compound & space group & functional & average volume per atom [Å3/atom] & experiment \\
\hline
lanthanum lutetium oxide (LaLuO$_{3}$) & P$\bar{6}$m2 & MACE-MPA-0 (machine-learned potential) & 20 & - \\
cubic zinc(II) sulfide & - & r2SCAN+rVV10 & 19 & volume = 19.84 Å³/atom (diffraction) \\
Cu$_{2}$GaY$_{2}$ & Immm & r2SCAN & 20 & - \\
Al$_{2}$O$_{5}$SSi$_{2}$ & Cm & HSE06 & 12 & - \\